DFT results

rhombohedral GaS [R-3m], two-dimensional structure, 1L by r2SCAN+D3(BJ) -> calculated Eg 2.95 eV; vs experimental value: GaS (3-layer polytype, R-3m): band gap 2.55 eV (film, room-temperature photoluminescence)
ilmenite SnCdO3(0001) surface, d_slab = 20.0 Å by LDA -> valence band maximum below the vacuum level 6.76 eV
ordered As2S1.5Se1.5, v_Se⁰ (site 3 of 3) in a sheet, 30-atom cell, μi = μi(pure element) by PET-OMAD-S (machine-learned potential) -> E_f 1.10 eV
monoclinic Si5C3Ge2 [Cm], Bi_Si (site 5 of 5), substituted fraction x = 1/15 by LDA (remark: doubtful: it includes the strain energy of another functional's geometry) -> ΔE_sub 2.18 eV
monoclinic CoGe(010) surface, d_slab = 9.3 Å by GGA-PBEsol -> average nearest-neighbor distance ⟨dNN⟩ 2.338 Å, geometric slab thickness excluding atomic radii 7.460 Å, minimum distance between any two atoms 2.295 Å
monoclinic PtSn2ZrSe8 [P2/m], two-dimensional structure, number of layers: 2 by LAK -> valence band maximum below the vacuum level 6.14 eV
trigonal ZnSiN2(11-20) surface [P3m1], d_slab = 6.1 Å by HSE06@PBE -> E_vac − E_CBM 3.64 eV
1T-PtS2, two-dimensional structure, number of layers: 4 by HSE06@PBE -> E_vac − E_CBM 4.87 eV
α-Ti, v_Ti⁰, periodic cell with 36 atoms by GGA-PBE -> D(E) averaged from about 0.4 eV below to about 0.4 eV above EF 1.293 states/eV per atom
rhombohedral BiSbSeTe2 [R3m], two-dimensional structure, number of layers: 2 by PBE+D3(BJ) -> average nearest-neighbor distance ⟨dNN⟩ 3.012 Å, height difference Δz between the highest and lowest atoms 17.05 Å, mean spacing of neighbouring layers 9.884 Å
trigonal YLaO3 [P3m1], La_Y⁰, 30-atom cell, μi = μi(pure element) by SevenNet-0 (machine-learned potential) -> E_f 0.11 eV
ZnSnS2, two-dimensional structure by HSE06@PBE (remark: doubtful) -> valence band maximum below the vacuum level 6.58 eV
tetragonal Ga3P2As(100) surface [I-4m2], d_slab = 7.7 Å by PW91 -> E_vac − E_CBM 4.04 eV
alpha-cristobalite SiO2 [P4_12_12] by LDA -> calculated Eg 5.51 eV; vs experimental value: SiO2 (quartz, P3121): band gap 9.0 eV (approximate)
trigonal WNbS2Se2 [P3m1], v_Se⁰ (next to 3 W), periodic cell with 24 atoms by PBE+D3(BJ) -> average nearest-neighbor outward relaxation at the defect site -0.055 Å, maximum host-atom displacement 0.067 Å
monoclinic Al2GaInO6 [Cm] by GGA-PBEsol -> harmonic mean of the directional hole effective masses 2.636 m_0, arithmetic mean of the Voigt and Reuss shear moduli 67.72 GPa, VRH Young's modulus 178.2 GPa, isotropic Poisson ratio (VRH) 0.316, polycrystalline P-wave velocity 7.000 km s⁻¹, polycrystalline shear wave velocity 3.634 km s⁻¹
Zr2HCl [P-4m2], Ti substituting for Zr, 1 in 16 by GGA-PBE -> calculated HOMO-LUMO energy gap ΔEHL 0.000 eV
tetragonal Ti2ZrHfO8 [I-4], v_Ti⁰ (site 1 of 2), periodic cell with 24 atoms by GGA-PBE -> total spin magnetic moment of the cell 4 μ_B, maximum local spin moment 0.573 μ_B
Sb2Se2Te, v_Se⁰ in a sheet, periodic cell with 35 atoms by HSE03 -> valence band maximum below the vacuum level 5.16 eV
cubic antiperovskite PbSr3O, v_O⁰, 40-atom cell, μi = μi(pure element) by MACE-MPA-0 (machine-learned potential) -> E_f 6.60 eV
MnLaAs, (100) slab, ≈8-Å-thick layer, indices in the ordered crystal's lattice basis by r²SCAN -> net magnetic moment μ 0.77 μ_B/atom
Sn2SiGe3 [P3m1], neutral Si-on-Sn antisite (site 1 of 4), 36-atom cell, from the pure elements by GGA-PBEsol (remark: doubtful) -> E_f -0.07 eV
trigonal SnMgN2(11-20) surface [P3m1], d_slab = 3.5 Å by vdW-DF2 -> E_vac − E_CBM 4.40 eV
zincblende ZnSe(110) surface, d_slab = 8.0 Å by r²SCAN -> valence band maximum below the vacuum level 5.99 eV; vs experimental value: ionisation energy 6.82 eV ((110) face, photothreshold)